Al3 Hf2 Ti2 (P6/mmm), +1.5% [1-100] uniaxial strain by DFT-r2SCAN -> lattice constant a 5.299 Å, c 5.137 Å, crystallographic density D_x 7.154 g/cm3, average nearest-neighbour interatomic distance 2.664 Å, minimum first-shell distance around Al 2.616 Å, maximum distance from Al to its first-shell neighbors 2.988 Å
C4 Cr4 Sc1 (I4/m), under 6 GPa pressure by DFT-r2SCAN -> lattice constant a 7.700 Å, c 3.034 Å, crystallographic density D_x 5.557 g/cm3, average nearest-neighbour interatomic distance 1.945 Å, minimum first-shell distance around Cr 1.878 Å, maximum distance from Cr to its first-shell neighbors 1.938 Å
Br5 Cl1 Rb2 Sn1 (I4mm) by DFT-HSE06 -> lattice constant a 7.668 Å, c 10.77 Å, crystallographic density D_x 3.800 g/cm3, average nearest-neighbour interatomic distance 2.843 Å
In7 Te1 (Fm-3m), +1.6% [111] uniaxial strain by DFT-r2SCAN (remark: doubtful: the k-mesh, or the interpolation on it, may be too coarse) -> lattice constant a 9.645 Å, crystallographic density D_x 6.897 g/cm3, average nearest-neighbour interatomic distance 3.387 Å, minimum first-shell distance around Te 3.387 Å, maximum distance from Te to its first-shell neighbors 3.432 Å, mean strain normal to the load axis -0.376 %
cobaltite (CoAsS) by DFT-r2SCAN -> lattice constant a 5.558 Å, b 5.563 Å, c 5.552 Å, crystallographic density D_x 6.420 g/cm3, average nearest-neighbour interatomic distance 2.279 Å, minimum pair distance r_min around Co sites 2.274 Å [lab value: a = 5.6 Å (cobaltite, on the paper's own axes), density = 6.33 g/cm³ (cobaltite, from specific gravity)]
Mo1 Ti1 V4 (Cmmm) by DFT-r2SCAN -> lattice constant a 4.290 Å, b 12.98 Å, c 3.057 Å, crystallographic density D_x 6.780 g/cm3, average nearest-neighbour interatomic distance 2.558 Å
As3 P1 Ru2 (Pm) by DFT-HSE06 -> lattice constant a 5.325 Å, b 2.938 Å, c 6.101 Å, crystallographic density D_x 7.968 g/cm3, average nearest-neighbour interatomic distance 2.382 Å, interaxial angle β in the conventional cell 90.86 °
Bi1 Th1 (R-3m) by DFT-PBEsol -> lattice constant a 3.627 Å, c 15.75 Å, crystallographic density D_x 12.24 g/cm3, average nearest-neighbour interatomic distance 3.358 Å, minimum first-shell distance around Bi 3.358 Å, maximum distance from Bi to its first-shell neighbors 3.627 Å
Fe6 Mn1 Ni7 (P4/mmm) by DFT-PBEsol -> lattice constant a 2.455 Å, c 24.84 Å, crystallographic density D_x 8.885 g/cm3, average nearest-neighbour interatomic distance 2.455 Å
Hf2 S2 Se4 V1 (P-3m1), +0.8% [0001] uniaxial strain by r²SCAN+D3(BJ) -> lattice constant a 3.614 Å, c 18.16 Å, crystallographic density D_x 6.372 g/cm3, average nearest-neighbour interatomic distance 2.558 Å, minimum first-shell distance around S 2.525 Å, maximum distance from S to its first-shell neighbors 2.525 Å
Ga1 Y3 Zn2 (P-3m1), biaxially strained by +2.4% in the (0001) plane by DFT-r2SCAN -> lattice constant a 5.163 Å, c 6.128 Å, crystallographic density D_x 5.484 g/cm3, average nearest-neighbour interatomic distance 3.016 Å, minimum first-shell distance around Y 2.993 Å, maximum distance from Y to its first-shell neighbors 3.620 Å
Bi6 O12 Os1 (R-3), under 8 GPa pressure by DFT-r2SCAN -> lattice constant a 10.08 Å, c 9.154 Å, crystallographic density D_x 10.13 g/cm3, average nearest-neighbour interatomic distance 2.089 Å, minimum first-shell distance around Os 1.933 Å, maximum distance from Os to its first-shell neighbors 1.933 Å
C2H7N3O2 (P-1) by HSE06+D3 -> lattice constant a 4.266 Å, b 6.252 Å, c 8.490 Å, crystallographic density D_x 1.607 g/cm3, average nearest-neighbour interatomic distance 1.125 Å, minimum first-shell distance around C 1.088 Å [lab value: a = 4.345, b = 6.295, c = 8.543 Å (single crystal, 293 K, single-crystal X-ray diffraction, on the paper's own axes)]
K2TeCl4I2 (I4/mmm) by DFT-r2SCAN -> lattice constant a 7.469 Å, c 11.12 Å, crystallographic density D_x 3.220 g/cm3, average nearest-neighbour interatomic distance 2.897 Å
GaAl2As3 (P3m1), +1.2% biaxial strain in the (0001) plane by DFT-HSE06 -> lattice constant a 4.061 Å, c 19.55 Å, crystallographic density D_x 4.146 g/cm3, average nearest-neighbour interatomic distance 2.460 Å, minimum first-shell distance around Al 2.457 Å, maximum distance from Al to its first-shell neighbors 2.476 Å
Ni1 Pt1 Ti2 (Pmm2), under 2 GPa pressure by DFT-r2SCAN -> lattice constant a 2.745 Å, b 4.425 Å, c 4.722 Å, crystallographic density D_x 10.12 g/cm3, average nearest-neighbour interatomic distance 2.638 Å, avg. NN distance at the Ti site (12 neighbors) 2.744 Å
Br1 Ir1 S1 (Pmmn) by r²SCAN+D3(BJ) -> lattice constant a 3.588 Å, b 4.600 Å, c 7.990 Å, crystallographic density D_x 7.659 g/cm3, average nearest-neighbour interatomic distance 2.404 Å
Dy1 Pt1 Sb1 (I-4m2), -1% [001] uniaxial strain by DFT-PBEsol -> lattice constant a 4.634 Å, c 6.492 Å, crystallographic density D_x 11.42 g/cm3, average nearest-neighbour interatomic distance 2.829 Å, minimum first-shell distance around Pt 2.829 Å, maximum distance from Pt to its first-shell neighbors 2.829 Å
hexagonal GaTe (P6_3/mmc), under 4 GPa pressure by r²SCAN+D3(BJ) -> lattice constant a 3.963 Å, c 16.03 Å, crystallographic density D_x 6.013 g/cm3, average nearest-neighbour interatomic distance 2.498 Å, minimum first-shell distance around Te 2.618 Å, maximum distance from Te to its first-shell neighbors 2.618 Å [lab value: GaTe (GaS type, P63/mmc) at ambient pressure: a = 4.06, c = 16.96 Å; GaTe (monoclinic, C2/m) at ambient pressure: density = 5.44 g/cm³]
Co3 Ni4 Pd1 (C2/m), biaxially strained by -2% in the (100) plane by DFT-PBEsol -> lattice constant a 8.057 Å, b 3.429 Å, c 6.885 Å, crystallographic density D_x 9.992 g/cm3, average nearest-neighbour interatomic distance 2.398 Å, minimum first-shell distance around Pd 2.498 Å
C2H4O2SSe (Pc), -2% [010] uniaxial strain by HSE06+D3 -> lattice constant a 5.730 Å, b 5.301 Å, c 8.933 Å, crystallographic density D_x 2.389 g/cm3, average nearest-neighbour interatomic distance 1.278 Å, minimum first-shell distance around O 1.432 Å [lab value: C2H4O2SSe (Pc): a = 5.62, b = 5.429 Å (single crystal, 173 K, single-crystal X-ray diffraction, on the paper's own axes)]
Y2V2O7 (Fd-3m), +2.25% biaxial strain in the (111) plane by DFT-r2SCAN -> lattice constant a 10.10 Å, crystallographic density D_x 5.063 g/cm3, average nearest-neighbour interatomic distance 2.003 Å, minimum first-shell distance around Y 2.182 Å, maximum distance from Y to its first-shell neighbors 2.188 Å, strain along the (111) plane normal -1.745 % [lab value: unstrained Y2V2O7 (Fd-3m): a = 10.014 Å (X-ray diffraction)]
Fe1 Ga2 Mn1 Ni4 (P4/mmm), +3% [001] uniaxial strain by DFT-r2SCAN -> lattice constant a 3.759 Å, c 6.715 Å, crystallographic density D_x 8.487 g/cm3, average nearest-neighbour interatomic distance 2.507 Å, minimum first-shell distance around Mn 2.547 Å, maximum distance from Mn to its first-shell neighbors 2.658 Å
Bi4Se3Te3 (R3m), +2.4% uniaxial strain along [11-20] by HSE06+D3 -> lattice constant a 4.254 Å, c 60.10 Å, crystallographic density D_x 7.590 g/cm3, average nearest-neighbour interatomic distance 2.997 Å, minimum first-shell distance around Bi 2.855 Å, maximum distance from Bi to its first-shell neighbors 3.104 Å
Br6 K2 Os1 (Fm-3m), +2% [111] uniaxial strain by DFT-r2SCAN -> lattice constant a 10.38 Å, crystallographic density D_x 4.436 g/cm3, average nearest-neighbour interatomic distance 2.748 Å, minimum first-shell distance around Os 2.492 Å, maximum distance from Os to its first-shell neighbors 2.492 Å, mean strain normal to the load axis -0.432 % [lab value: unstrained Br6 K2 Os1 (Fm-3m): a = 10.319 Å (single crystal, 250 K, single-crystal X-ray diffraction)]
Al5 As4 In1 P2 (P3m1), under 2 GPa pressure by DFT-HSE06 -> lattice constant a 3.974 Å, c 19.60 Å, crystallographic density D_x 3.787 g/cm3, average nearest-neighbour interatomic distance 2.413 Å, minimum first-shell distance around As 2.433 Å, maximum distance from As to its first-shell neighbors 2.611 Å
Au1 Ni6 Rh1 (P4/mmm) by DFT-PBEsol -> lattice constant a 3.597 Å, c 7.223 Å, crystallographic density D_x 11.58 g/cm3, average nearest-neighbour interatomic distance 2.515 Å
K2 N2 Ti1 (P-3m1), biaxially strained by +2.4% in the (0001) plane by DFT-r2SCAN -> lattice constant a 3.251 Å, c 10.54 Å, crystallographic density D_x 2.651 g/cm3, average nearest-neighbour interatomic distance 2.336 Å, minimum first-shell distance around K 2.623 Å, maximum distance from K to its first-shell neighbors 2.623 Å
O6 Pd2 Zr1 (P-31m) by DFT-HSE06 -> lattice constant a 5.060 Å, c 4.529 Å, crystallographic density D_x 6.614 g/cm3, average nearest-neighbour interatomic distance 1.989 Å
Ag2 Al1 Cu4 (Imm2) by DFT-r2SCAN -> lattice constant a 2.787 Å, b 3.498 Å, c 19.53 Å, crystallographic density D_x 8.668 g/cm3, average nearest-neighbour interatomic distance 2.588 Å
Ge2 Si3 Ti5 (P2/m), under 1.5 GPa pressure by DFT-r2SCAN -> lattice constant a 6.733 Å, b 2.772 Å, c 8.138 Å, crystallographic density D_x 5.291 g/cm3, average nearest-neighbour interatomic distance 2.700 Å, minimum first-shell distance around Ge 2.724 Å
C8H5ClN4 (P-1), under 3 GPa pressure by r²SCAN+D3(BJ) -> lattice constant a 3.436 Å, b 9.441 Å, c 10.88 Å, crystallographic density D_x 1.909 g/cm3, average nearest-neighbour interatomic distance 1.215 Å